Calculated properties

At the r2SCAN+U level, monoclinic BeMn2O4 (No. 14) shows a volume per atom of 9.6 A^3/atom.
At the DFT (r2SCAN) level, Ir2Al2Si (P-3m1) shows a volume per atom of 15.0 A^3/atom.
At the r2SCANh level, cubic TlTaO3 (No. 221) shows a volume per atom of 13.1 A^3/atom.
At the DFT (r2SCAN) level, monoclinic K4Au5Sn (No. 12) shows a volume per atom of 28.2 A^3/atom.
According to r2SCAN+rVV10, orthorhombic RbBiO3 (No. 47) has a volume per atom of 15.9 A^3/atom.
At the DFT (PBEsol) level, orthorhombic TlAgHgTeSe (No. 62) shows a volume per atom of 27.7 A^3/atom.
According to DFT (r2SCAN), CrW3N6 (C2/m) has a volume per atom of 9.8 A^3/atom.
At the DFT (r2SCAN) level, monoclinic NaVCl2F4 (No. 12) shows a volume per atom of 20.7 A^3/atom.
According to DFT (r2SCAN), cubic RaSrCrTaO6 (No. 216) has a volume per atom of 13.0 A^3/atom.
According to DFT (PBE), orthorhombic CrV4N5 (No. 38) has a volume per atom of 8.5 A^3/atom.
According to DFT (r2SCAN), trigonal LuCuTe2 (No. 156) has a volume per atom of 27.3 A^3/atom.
At the DFT (r2SCAN) level, tetragonal Pd2Au7In3 (No. 123) shows a volume per atom of 17.8 A^3/atom.
At the DFT (r2SCAN) level, pyrochlore Cd2Ru2O7 shows a volume per atom of 11.8 A^3/atom.
At the DFT (r2SCAN) level, monoclinic CaFeON (No. 5) shows a volume per atom of 13.1 A^3/atom.
At the DFT (r2SCAN) level, cubic Sc2PtBe (No. 225) shows a volume per atom of 17.0 A^3/atom.
At the DFT (r2SCAN) level, TlLaF6 (P1) shows a volume per atom of 12.8 A^3/atom.
At the DFT (r2SCAN) level, Mg2Ti2NbN5 (I41/a) shows a volume per atom of 9.9 A^3/atom.
According to DFT (r2SCAN), K8Pb (I4/mmm) has a volume per atom of 62.0 A^3/atom.
At the DFT (r2SCAN) level, MnCoBe4 (F-43m) shows a volume per atom of 8.8 A^3/atom.
At the DFT (PBE) level, RbLu2F7 (Cmmm) shows a volume per atom of 17.1 A^3/atom.
At the DFT (r2SCAN) level, tetragonal LiB2O2N (No. 119) shows a volume per atom of 6.7 A^3/atom.
Experimentally, LaCrO3 (Pm-3m) has a volume of 11.86 Å³/atom (diffraction). At the r2SCAN+U level, cubic LaCrO3 (No. 221) shows a volume per atom of 11.6 A^3/atom.
At the DFT (PBE) level, rhombohedral NaCeSe2 (No. 166) shows a volume per atom of 28.2 A^3/atom.
At the r2SCAN+rVV10 level, monoclinic Li2SiTeO6 (No. 5) shows a volume per atom of 10.0 A^3/atom.